Calculated properties

With r2SCAN meta-GGA, we obtain for wolframite indium orthotantalate (ε_biax = -0.5% in the (001) plane) a m_h* (harmonic average over directions) of 2.002 m₀, an energy relative to the unstrained structure of 0.698 meV atom⁻¹ and an average in-plane stress (tensile positive) of -1.548 GPa. Calculations on molybdenum(VI) fluoride (MoF6) in P-31m (under 1 GPa) with HSE06+D3 yield a V/N of 14 Å3/atom. As measured, MoF6 (Pnma) at ambient pressure has a volume of 14.16 Å³/atom (diffraction). With DFT (PBEsol), we obtain for Ge7Si in P-4m2 a lowest zone-center optical phonon frequency (negative if imaginary) of 66.69 cm-1. Calculations on Ni2Cu3 in Immm (ε_biax = -1% in the (100) plane) with DFT (PBEsol) yield a lattice parameter along the a axis of 2.499 angstrom, a b-axis length of 3.493 angstrom, a c of 12.31 angstrom, a volumetric mass density of 9.523 g/cm³, an average nearest-neighbor distance ⟨d_NN⟩ of 2.433 angstrom and a shortest center-to-vertex distance in the Ni coordination polyhedron of 2.422 angstrom. Calculations on TaNbNi2Si2 in Pmn21 (at 4 GPa) with r2SCAN meta-GGA yield a DOS within ~0.4 eV of E_F of 0.552 states/eV per atom. With r2SCAN meta-GGA, we obtain for Sr3SiH2 in Cmcm a calculated direct band gap of 0.617 eV. Calculations on anosovite-type tritantalum pentanitride with r2SCAN meta-GGA yield a CBM effective mass of 0.45 m₀. Calculations on BiNi2GaO6 in R3 with HSE06 hybrid DFT yield a V/N of 11 Å3/atom. With DFT (PBEsol), we obtain for MgFe6As4 in P-6m2 a V/N of 13 Å3/atom. With DFT (PBEsol), we obtain for Fe3Pd3Mn2 in Pmmm (-1.6% biaxial strain in the (001) plane) (remark: not the ground state) a DOS within ~0.2 eV of E_F of 1.003 states/eV per atom, a near-E_F spin polarization of -48.35 %, a largest atomic spin magnetic moment of 3.447 Bohr magnetons, an energy relative to the unstrained structure of 4.904 meV atom⁻¹ and an average in-plane stress (tensile positive) of -4.146 GPa. With PET-OMat-S (machine-learned potential), we obtain for Pt2Pd3Si4 in P3m1 a B_0 of 124 GPa. Calculations on Ca4SbBr5 in C2/m with DFT (PBEsol) yield a m_h* (harmonic average over directions) of 0.494 m₀, a G_VRH of 10.69 GPa, a modulus of elasticity (Hill average) of 26.84 GPa, a Hill-averaged Poisson ratio of 0.255 and a longitudinal acoustic velocity (polycrystalline average) of 3.054 km s⁻¹. Calculations on V2Al5Fe in Cmmm (under 2.5 GPa) with DFT (PBEsol) yield a lattice parameter along the a axis of 5.285 angstrom, a b-axis length of 7.953 angstrom, a c of 5.289 angstrom, a volumetric mass density of 4.372 g/cm³, an average nearest-neighbor distance ⟨d_NN⟩ of 2.615 angstrom and a shortest center-to-vertex distance in the Al coordination polyhedron of 2.588 angstrom. Calculations on Ca2Zn2GeSn in P-6m2 with PET-OMat-S (machine-learned potential) (remark: without LO-TO splitting) yield a highest phonon wavenumber at q = 0 (without LO–TO splitting) of 219 cm-1. With r2SCANh, we obtain for Mg2CdZn2Se5 in I-4m2 (+3.6% uniaxial strain parallel to [100]) a calculated bandgap energy of 2.5 eV. With DFT (PBEsol), we obtain for Sr2IrPt3In4 in P-4m2 an enthalpy of formation of -0.5 eV atom⁻¹.